Simulation summary

Formula & Space group & Case & Functional & Remark & Result & experiment \\
\hline
AgGa2Si2AsP4 & P21 & - & Boltzmann equation in the hybrid HSE06 & - & off-diagonal fraction κ$_{OD}$/κ$_{L}$ at room temperature from phonon Boltzmann transport at the HSE06 level 0.84 %; κ$_{L}$,max/κ$_{L}$,min at room temperature (HSE06, BTE) 1.17; LTC in the most thermally resistive direction at room temperature from the phonon Boltzmann equation at the HSE06 level 11.51 W/m·K; HSE06 mean relative line width of the phonon modes at room temperature from the Peierls-Boltzmann equation 0.75 %; mean phonon thermal conductivity at room temperature from Boltzmann transport with the HSE06 hybrid functional 12.27 W/m·K; directionally averaged HSE06 κ$_{L}$ at room temperature with 50 nm grains 2.3 W/m·K & - \\
Tl$_{2}$Ag$_{4}$La$_{4}$Te$_{9}$ & C2/m & temperature: 300 & Boltzmann equation in PET-MAD, on a structure that the potential relaxed and DFT didn't & - & Tr(κ$_{L}$)/3 at room temperature (BTE, ML interatomic potential) 0.35 W/m·K; MLIP-BTE lattice thermal conductivity κ$_{L}$ in the best-conducting direction at room temperature 0.50 W/m·K; lowest directional lattice thermal conductivity at room temperature from the Boltzmann transport equation with a machine-learning interatomic potential 0.27 W/m·K; κ$_{L}$,max/κ$_{L}$,min at room temperature (MLIP, BTE) 1.84; orientation-averaged phonon thermal conductivity at room temperature excluding phonon-isotope scattering (BTE with MLIP force constants) 0.35 W/m·K; mean ratio of phonon linewidth to phonon frequency at room temperature from the Boltzmann equation with MLIP force constants 5.40 % & - \\
Ti3Sb & Pm-3n & - & r²SCAN & - & atomic volume 17.9 Å^3/atom & volume 17.76 Å³/atom (diffraction) \\
HgSi18C18 & P3m1 & - & HSE & - & calculated electronic band gap 0.14 eV & - \\
In$_{6}$Ga$_{2}$SeS$_{7}$ & R3m & - & r2SCAN+rVV10 & - & atomic volume 25.6 Å^3/atom & - \\
neodymium oxide fluoride & Pnma & - & HSE & 4f levels left out & calculated min. direct gap 6.66 eV & - \\
BCCuF$_4$O & R3m & - & r2SCAN+U+rVV10 & - & shear modulus G 3 GPa; Young's modulus E 9 GPa & - \\
Pd$_{5}$Cu$_{2}$In$_{2}$ & Cmcm & - & GGA-PBEsol & - & ρ(300 K) 4.2 μΩ·cm & - \\
K$_{2}$HfTe$_{2}$Cl & P6$_{3}$/mmc & - & r2SCAN+rVV10 & - & shear modulus G 19 GPa; Young's modulus E 49 GPa & - \\
LiThRh2 & P4/mmm & spin-orbit: if heavy & the bands' velocities (r2SCAN, with PBEsol's spin-orbit correction) & - & ħω_p (r2SCAN, incl. any SOC correction) 4.93 eV & - \\
WSb2 & C2/m & - & r2SCAN+rVV10 & - & bulk modulus K 126 GPa & - \\
Ag2MgGeTe4 & I-42m & temperature: 300 & Boltzmann equation in r2SCAN+rVV10 & - & average κ$_{L}$ at room temperature (BTE, r2SCAN) 0.90 W/m·K; smallest principal value of the lattice thermal conductivity tensor at room temperature from the Boltzmann transport equation with r²SCAN 0.68 W/m·K; κ$_{L}$ anisotropy (max/min) at room temperature from the r²SCAN phonon BTE 1.47; r2SCAN Boltzmann-equation mean phonon linewidth relative to frequency at room temperature 4.79 %; off-diagonal share of the lattice thermal conductivity at room temperature from r2SCAN Boltzmann transport 11.94 % & - \\
Ag$_{2}$MgSnSe$_{4}$ & Pc & temperature: 300, bands: hse06, carriers: holes, doping: 19 & AMSET without the carriers' screening of phonons (r2SCAN's bands fitted to HSE06's, with spin-orbit coupling) & - & AMSET-predicted Seebeck coefficient α at n$_{h}$ = 10¹⁹ cm⁻³ and T = 300 K 308 uV/K; p-type PF_max (AMSET, 300 K) 5.1 μW/(cm K²); doping-optimised p-type AMSET power factor along the most favourable axis at room temperature 5.4 μW/(cm K²); thermoelectric power factor (PF) anisotropy ratio, best/worst axis, with hole doping optimized for the best axis (AMSET, T = 300 K) 1.1; dimensionless figure of merit at room temperature, optimized over hole concentration, for an assumed phonon thermal conductivity 0.13 & - \\
BeAlSnP$_{3}$ & Imm2 & - & HSE06 with spin-orbit coupling where it matters, at 300 K & - & conduction-band DOS effective mass from HSE06 0.70 m_e & - \\
Al$_{3}$B$_{4}$ & R$\bar{3}$m & - & LDA & - & crystal density 3.12 g/cm^3; formation energy with respect to competing phases 31 meV per atom; DOS(E$_{F}$) 0.16 per eV per atom & - \\
Cs$_{6}$Cu$_{2}$Si$_{2}$Te$_{7}$Se & Cm & - & DD-r2SCANH with spin-orbit coupling & - & calculated electronic band gap 2.57 eV & - \\